SrNiF6 (R-3m): calculated and measured properties

### Lattice constant a
| source | value | notes |
|---|---|---|
| r2SCAN | 7.105 Å | calculated |
| HSE06 | 7.179 Å | calculated |
| expt. | 7.074 Å | diffraction |

### Lattice constant c
| source | value | notes |
|---|---|---|
| HSE06 | 6.66 Å | calculated |
| r2SCAN | 6.625 Å | calculated |
| expt. | 6.656 Å | diffraction |

### Volume
| source | value | notes |
|---|---|---|
| HSE06 | 12.39 Å³/atom | calculated |
| PET-MAD-S 1.6 (machine-learned potential) | 12.15 Å³/atom | calculated |
| PBEsol+U | 12.18 Å³/atom | calculated |
| PBEsol | 12.08 Å³/atom | calculated |
| PET-OMAD-S (machine-learned potential) | 12.07 Å³/atom | calculated |
| r2SCAN | 12.07 Å³/atom | calculated |
| SCAN | 11.94 Å³/atom | calculated |
| r2SCAN+U | 12.07 Å³/atom | calculated |
| r2SCAN+rVV10 | 11.83 Å³/atom | calculated |
| PBE | 12.89 Å³/atom | calculated |
| LDA | 11.26 Å³/atom | calculated |
| MACE-MPA-0+D3(BJ) (machine-learned potential) | 12.84 Å³/atom | calculated |
| vdW-DF2 | 12.92 Å³/atom | calculated |
| r2SCANh | 11.98 Å³/atom | calculated |
| expt. | 12.02 Å³/atom | diffraction |